Calculated properties

When bulk NaBr (Fm-3m) is measured, the band gap is 7.4 eV. The (110) face of rock-salt NaBr (#225) (8.4 Å film) was studied in DFT-PBEsol, where its calculated minimum direct band gap equals 3.708 eV. The (010) surface of In2GaPAs2 (Cm) (6.2 Å film) was studied in revTPSS, where its calculated minimum direct band gap equals 0.871 eV. Experimentally, bulk InAs0.4Sb0.6 (alloy, F-43m) has an optical gap of 0.1 eV (298 K, approximate composition of gap minimum; may be raised by Moss-Burstein shift, optical absorption). The (11-20) face of In5As2Sb3 (#160) (6.7 Å film) was studied in DFT-PBEsol, where its calculated minimum direct band gap equals 0.499 eV. When bulk LiNbO3 (R3c) is measured, the smallest direct gap is 4.12 eV (optical absorption). The (11-20) face of ferroelectric LiNbO3 (#161) (10.3 Å film) was studied in DFT-PBEsol, where its calculated minimum direct band gap equals 3.131 eV. Within PBE+D3, In2TeSe (#160) (remark: doubtful: the gap is so narrow that the bands may be crossed or inverted) is found to have a calculated minimum direct band gap of 0.108 eV. As measured, bulk Ga2Se3 (α, sphalerite, F-43m) has a smallest direct gap of 2.1 eV. The (0001) face of Ga2Se3 (#178) (16.0 Å film) was studied in HSE06@PBE, where its calculated minimum direct band gap equals 1.881 eV. Within DFT-PBE, the (11-20) face of NaLuS2 (#166) (3.9 Å film) is found to have a calculated minimum direct band gap of 3.128 eV. Within vdW-DF2, the (11-20) face of HgCd2ZnO4 (#156) (3.5 Å film) is found to have a calculated minimum direct band gap of 1.425 eV. The (11-20) face of Al3PAs2 (#156) (4.0 Å film) was studied in DFT-HSE06, where its calculated minimum direct band gap equals 2.953 eV. Within DFT-PBE, the (010) surface of BiSb3Se2Te4 (Cm) (4.2 Å film) is found to have a calculated minimum direct band gap of 1.493 eV. The (11-20) face of InGa2PAs2 (#156) (6.2 Å film) was studied in PBE0, where its calculated minimum direct band gap equals 1.988 eV. Experimentally, GaSe (P63mc) has a band gap of 2.3 eV (film, 3 layers, 77 K, scanning tunnelling spectroscopy). A 2D sheet of δ-GaSe (1 layer) was studied in r2SCAN+rVV10, where its calculated minimum direct band gap equals 2.641 eV.